Calculated properties

Task: estimate the DFT (r2SCAN) result for orthorhombic Zr₇Hf₈BiO₃₂ [No. 35].
Answer: magnetic moment 0.0 μB/atom

Q: What does DFT (r2SCAN) give for a (022̄1)-oriented rhombohedral Sn₃ScAg₄Te₈ surface [No. 166]?
A: The surface energy is 0.3 J/m2.

Task: estimate the hybrid DFT (HSE06) result for rhombohedral MgBiO₃ [No. 146].
Answer: computed least direct gap 2.63 eV and computed band gap with spin-orbit coupling 1.98 eV

Task: estimate the DFT (r2SCAN) result for the (111) surface of Ba12H5F19 [P-42m].
Answer: surface energy 0.4 J/m2

Q: What does DD-r2SCANH with spin-orbit coupling give for sulvanite-type Cu3TaS4 [P-43m]?
A: The computed band gap is 3.2 eV.
When it is measured, the band gap is 2.75 eV (sulvanite).

Q: What does DFT (r2SCAN) give for triclinic Na₆Ca₄O₂₆S₆ [No. 1]?
A: The magnetic moment is 0.0 μB/atom.

Q: What does r2SCAN+rVV10 give for cubic cadmium selenide (CdSe) [No. 225]?
A: The volume is 23 Å³/atom.
Measurements on CdSe (P63mc) find a volume of 28.05 Å³/atom (diffraction).

Q: What does DFT (r2SCAN) give for monoclinic TaLaSr₂O₆ [No. 14]?
A: The bulk modulus is 134 GPa.

Q: What does DFT (r2SCAN) give for monoclinic Cs₂HfO₄ [No. 15]?
A: The formation energy is -2.4 eV/atom.

Task: estimate the r2SCAN+rVV10 result for a (112̄0)-oriented trigonal Mg₃YCaLiN₄ surface [No. 156].
Answer: surface energy 1.9 J/m2

Task: estimate the DFT (r2SCAN) result for a (100)-oriented monoclinic Mg₇Er₄Ge₆ surface [No. 12].
Answer: work function 3.1 eV

Task: estimate the DFT (r2SCAN) result for trigonal Zr₂SmN₃ [No. 164].
Answer: density 7.88 g/cm³, energy above competing phases 12 meV/atom and states at Fermi level 0.27 per eV per atom

Task: estimate the DFT (r2SCAN) result for monoclinic TaMgLaSrO₆ [No. 7].
Answer: volume 13 Å³/atom

Task: estimate the DFT (r2SCAN) result for a (001)-oriented monoclinic W₇OsBa₁₆O₄₀ surface [No. 8].
Answer: surface energy 0.5 J/m2

Task: estimate the DFT (PBEsol) result for cubic SnZr₃O₈ [No. 206].
Answer: computed least direct gap 3.50 eV

Q: What does DFT (r2SCAN) give for the (001) surface of Ta6PdSn [Pmma]?
A: The surface energy is 0.7 J/m2.